DFT results

Within r²SCAN, BiPd2Ca2 (space group #71) is found to have a G of 21 GPa and a modulus of elasticity in tension of 57 GPa.
Within HSE06, double perovskite TiZnLa2O6 is found to have a calculated energy gap of 4.7 eV. Experiment gives it a band gap of 3.9 eV (powder, diffuse reflectance).
HoKS2 (space group #166) was studied in r²SCAN, where its calculated density equals 4.37 g cm⁻³ and its energy above the convex hull of competing phases equals -210 meV per atom.
The (001) surface of Ag2HgSiTe4 (space group I-42m) was studied in the study of adsorption in HSE06+D4 (starting from r2SCAN+rVV10's structures), where its HSE06-D4 E_ad of O equals 0.86 eV, its HSE06-D4 E_ad of S equals 0.79 eV and its E_ads(O) − E_ads(S) (HSE06+D4) equals 0.072 eV.
Within the study of a defect (r2SCAN, against HSE06's band edges), cadmium in an interstitial position (Cd_i) in PdSi64 (space group #215) is found to have a defect formation energy E_f (E_F at midgap, most favorable chemical potentials) of 3.31 eV and an interstitial E_f at E_F = E_g/2 (elemental chemical potential) of 3.26 eV.
GeSi2O6 (space group #5) was studied in r²SCAN, where its calculated density equals 3.22 g cm⁻³, its energy above the convex hull of competing phases equals 34 meV per atom and its E_coh equals 5.92 eV atom⁻¹.
VSr2N3 (space group #15) was studied in r2SCAN+rVV10, where its smallest splitting between the lowest and next conduction bands near the conduction band minimum equals 0.06 eV, its minimum directional electron effective mass equals 0.41 m_e, its heaviest principal electron mass equals 3.91 m_e, its splitting between the spin-up and spin-down conduction band minima equals 0.00 eV, its energy of the next band above the CBM at the same k-point, relative to the CBM equals 0.24 eV and its smallest energy separation to the next band among states near the valence band maximum equals 0.01 eV.
Within r²SCAN, SnBaO3 (space group #148) is found to have a calculated density of 6.24 g cm⁻³, an energy above the convex hull of competing phases of 113 meV per atom and an E_coh of 5.11 eV atom⁻¹. In the lab, SnBaO3 (Pm-3m) shows a density of 7.23 g/cm³ (calculated from lattice parameter).
Ni2YGe3 (space group #139) (compare: mixture) was studied in PBEsol against the same mixture relaxed again, where its PBEsol energy relative to the mixture of competing phases equals -13 meV per atom.
hexagonal RbMgF3 (space group P63/mmc) was studied in r²SCAN, where its mean atomic volume equals 14 A^3/atom.
PdBaSb2 (space group #129) was studied in r2SCAN+rVV10, where its mean atomic volume equals 30 A^3/atom.
the (2 1 0) barite-type BaSeO4 surface was studied in r²SCAN, where its H2O adsorption energy with the functional used in this calculation equals -0.69 eV.